DFT results

ordered Sn₀.₇₅Ge₀.₂₅O₂ (space group P3₂21); HSE; computed smallest direct band-gap energy Eg,dir 3.76 eV
Mg6FeO8 (space group Fm-3m); PBEsol+DMFT at 600 K with no U on the anions, paramagnetic, at long wavelengths; n(ω→0) from DMFT 2.075
Sm₃Ge₂Si₂ (space group Immm); r²SCAN; ωp,min over all directions 2.20 eV; max. eigenvalue of the ωp tensor 4.05 eV; ωp (E ∥ a) 4.05 eV; ωp,b 2.20 eV; unscreened plasma frequency along c 2.78 eV; r.m.s. velocity on the Fermi surface 5.43 10⁵ m/s
Cd3BeS4 (space group I-42m), temperature: 300; GGA-PBEsol; largest principal value of the PBEsol BTE lattice thermal conductivity tensor at 300 K 7.17 W/(m K); orientation-averaged κph at 300 K with all elements monoisotopic, from PBEsol Boltzmann transport 7.09 W/(m K); proportion of heat-carrying phonon scattering caused by 4-phonon interactions at 300 K (Peierls-Boltzmann equation, DFT-PBEsol) 15.5 %; MFP above which phonons contribute half of κL at 300 K from the Boltzmann transport equation with PBEsol 163.2 nm; κL along a at 300 K (PBEsol, phonon BTE) 7.17 W/(m K); b-axis lattice thermal conductivity κ_lat at 300 K (PBEsol, phonon BTE) 7.17 W/(m K)
lithium ruthenate (Li₂RuO₃) (space group C2/m), (101̄) surface; r²SCAN; ionisation energy 3.99 eV
HfVO₄ (space group P2/c); r²SCAN (remark: the magnetic order is undecided); total magnetic moment per atom 0.00 μB/atom
Ni₂SbTe (space group P6̄m2); r2SCAN, Reuss's bound at 300 K; r2SCAN Reuss-averaged bulk modulus at 300 K 105.7 GPa
Al2TeSe2 (space group Cc), (110) surface; r2SCAN+rVV10 (remark: may be polar); γ_surf 0.44 J m-2
MnCr₂O₈ (space group Pnnm), temperature: 300; r2SCAN+U; four-phonon scattering fraction for heat-carrying modes at 300 K from the Boltzmann transport equation with r2SCAN+U 17.0 %; Λ50 (r2SCAN+U phonon BTE, 300 K) 32.6 nm
Ti5Si3 (space group P63/mcm); r²SCAN; atomic volume 15.3 Å3/atom; vs observed: volume = 15.57 Å³/atom (diffraction)
perovskite samarium scandate; PBE0; atomic volume 12.6 Å3/atom; vs observed: volume = 12.70 Å³/atom (diffraction)
AgPtO2 (space group P2/m), (10-2) surface; r²SCAN; work function Φ 6.09 eV
Au₁₂HgSn₆ (space group R3̄); r2SCAN+rVV10; spectral width of the hyperbolic region 0.00 eV; CIE 1976 a,b chroma 3; lightness L* 86; a* (redness/greenness) 0.00; b* 3; minimum principal-axis plasma energy ħω_p,min 3.64 eV
Ba₉Nb₂O(CN₂)N₈ (space group P1̄); HSE; computed smallest direct band-gap energy Eg,dir 2.80 eV; computed fundamental gap including spin–orbit effects 2.76 eV
Ba₂ZnS₃ (space group Pnma); r2SCAN+rVV10; modulus of rigidity 28 GPa; modulus of elasticity in tension 72 GPa
HfMoN₂ (space group Pnma); r²SCAN; density 11.59 g/cm³; energy relative to the most stable decomposition products 17 meV/atom; atomization energy per atom 6.65 eV/atom; D(EF) 0.25 per eV per atom
AsTeS₂ (space group P1); r2SCAN+rVV10; K0 8 GPa
As4S5 (space group P21); r2SCAN+rVV10; atomic volume 25.9 Å3/atom; vs observed: As4S5 (P21/m): volume = 25.17 Å³/atom (diffraction)
CoGa₃ (space group P4₂/mnm); revTPSS; ΔHf -0.30 eV/atom; vs observed: formation enthalpy = -117.6 kJ/mol, or -0.3047 eV/atom (powder, 298 K, direct synthesis calorimetry)
CuAl3Sb2Te2 (space group P-4m2); r²SCAN; total magnetic moment per atom 0.00 μB/atom
PdIrO4 (space group P2/m); Meep, on r2SCAN; dense L/S contrast of the mask 97.7 %; reticle-induced offset in best focus between two pitches 6.0 nm
La₄HgTe₃ (space group Cmmm); r2SCAN+rVV10; density 7.01 g/cm³; energy relative to the most stable decomposition products 5 meV/atom; atomization energy per atom 4.65 eV/atom; D(EF) 0.48 per eV per atom
BaY₂Te₄ (space group Pnma); r²SCAN; atomic volume 36.0 Å3/atom; vs observed: volume = 34.95 Å³/atom (diffraction)
Th₃In (space group Pm3̄m); r2SCAN, from the optical spectrum; conduction-electron plasma energy 4.34 eV
Mg2Cd2TeSe3 (space group C2), (30-1) surface; r2SCAN+rVV10; γ_surf 0.52 J m-2
YHf3N4 (space group C2/m); r2SCAN, with independent particles; imaginary part of the film's refractive index at 248 nm 0.72; real part of the film's complex refractive index at 248 nm 2.49
HoCd3Pb (space group Cmmm), (010) surface; r²SCAN; γ_surf 0.70 J m-2
double perovskite Ba2NiMoO6 (space group Fm-3m), (110) surface; r2SCAN+U; ionisation energy 5.70 eV
MgMo₂O₄ (space group Fd3̄m); Boltzmann equation in r2SCAN+U; relative contribution of phonon coherences to the lattice thermal conductivity at 300 K (BTE, r2SCAN+U) 2.00 %; r2SCAN+U BTE mode-averaged phonon linewidth normalized by frequency at 300 K 0.50 %
AgNb₂Te₄ (space group C2/m); Meep, on r2SCAN+rVV10; wire-grid polarizer extinction ratio at 248 nm 33.0 dB; transmission of the wire grid at 248 nm 45 %
Li₄ScPd₃ (space group Immm); r2SCAN with the coupling to phonons; Sommerfeld constant γ from r2SCAN 7.38 mJ/(mol K²)
ordered Mg₀.₆Hg₀.₄Se (space group I4̄m2); HSE; computed smallest direct band-gap energy Eg,dir 1.41 eV; density 5.23 g/cm³; energy relative to the most stable decomposition products 9 meV/atom